Computed values

When Zn4CdS2Te3 (space group R3m, rhombohedral) (+1.6% biaxial strain parallel to (10-10)) is calculated with hybrid DFT (HSE06), the calculated band-gap energy is 1.17 eV.
We ran DFT (PBEsol) on AlCuNiNb (space group P63mc, hexagonal) and found that its calculated band-gap energy is 0.00 eV.
When Ga3In2P3TeSe2 (space group Pmm2, orthorhombic) is calculated with DFT (PBEsol), the calculated band-gap energy is 0.00 eV.
We ran DFT (LDA) on Si3CGe2 (space group I-4m2) and found that its calculated band-gap energy is 0.00 eV.
When AuPd2V (space group P4/mmm, tetragonal) (+1.5% uniaxial deformation along [100]) is calculated with TM, the calculated band-gap energy is 0.00 eV.
We ran OFR2 on ZnInAl3 (space group Cm) and found that its calculated band-gap energy is 0.00 eV.
When 2H-niobium diselenide is calculated with HISS, the calculated band-gap energy is 0.00 eV. In the lab, it shows a band gap of 0 eV (a metal, no gap).
We ran hybrid DFT (HSE06) on Cd3Se2Te (space group P3m1, trigonal) (-1.5% biaxial strain parallel to (0001)) and found that its calculated band-gap energy is 0.91 eV.
We ran mTASK on LiRbH2Cl4 (space group I422, tetragonal) and found that its calculated band-gap energy is 8.98 eV.
When RbAgI2O6 (space group Pm) (on the lattice of RbKI2O6) is calculated with DD-RSH-CAM, the calculated band-gap energy is 4.30 eV.
We ran hybrid DFT (HSE06) on Cu3Ru2Mo3 (space group Amm2, orthorhombic) and found that its calculated band-gap energy is 0.00 eV.
We ran hybrid DFT (HSE06) on Sn5Ge4Si3 (space group P3m1, trigonal) and found that its calculated band-gap energy is 0.00 eV.
When CaCdAg4S4 (space group C2/m) is calculated with hybrid DFT (HSE06), the calculated band-gap energy is 0.93 eV.
We ran AM05 on Ti2TaC3 (space group P-6m2, hexagonal) and found that its calculated band-gap energy is 0.00 eV.
When Al6GaSb3As4 (space group C2/m, monoclinic) is calculated with SCAN+rVV10, the calculated band-gap energy is 0.00 eV.
We ran DD-RSH-CAM on GaAl3N4 (space group Amm2) (-1% uniaxial strain along [100]) and found that its calculated band-gap energy is 5.18 eV. Experimentally, GaAl3N4 (alloy, P63mc) has a band gap of 5.2 eV (film, doped, 295 K, photoluminescence).